When Al2Ga3N3As2 in #5 (-3% biaxial strain in the (001) plane) is calculated with SevenNet-0 (machine-learned potential), the volume is 15.2 Å³/atom. When strontium iron niobate (Sr2FeNbO6) in #12 is calculated with HSE06 hybrid DFT (remark: not the ground state), the volume is 12.4 Å³/atom. When RhCoPtAl in #47 (spins parallel) is calculated with DFT (PBEsol), the volume is 12.9 Å³/atom. When YI3 (R-3) is measured, the volume is 42.23 Å³/atom (293 K, diffraction). When yttrium(III) iodide (YI3) in #176 is calculated with HSE06 hybrid DFT (remark: doubtful: it relaxed to a cell whose proportions differ from the given one's by over 8%), the volume is 51.9 Å³/atom. When Ge6Se5Te in #12 (+1.5% uniaxial strain along [100]) is calculated with DFT (PBEsol), the volume is 22.2 Å³/atom. We ran r2SCAN meta-GGA on La3Te2S2 in #12 and found that its volume is 33.4 Å³/atom. We ran r2SCAN meta-GGA on Ba2AgPd3Zn4 in #21 and found that its volume is 21.5 Å³/atom. We ran DFT (PBEsol) on Ir3SiO8 in #71 and found that its volume is 9.9 Å³/atom. We ran r2SCAN meta-GGA on Ru2CoNiAl4 in #99 and found that its volume is 12.5 Å³/atom. When Cu2SiSe3 in #14 is calculated with PET-MAD-S 1.6 (machine-learned potential), the volume is 20.8 Å³/atom. We ran OFR2 on MnAu2Ga in #225 and found that its volume is 15.9 Å³/atom. When WOBrCl3 in #1 is calculated with rev-vdW-DF2, the volume is 24.0 Å³/atom.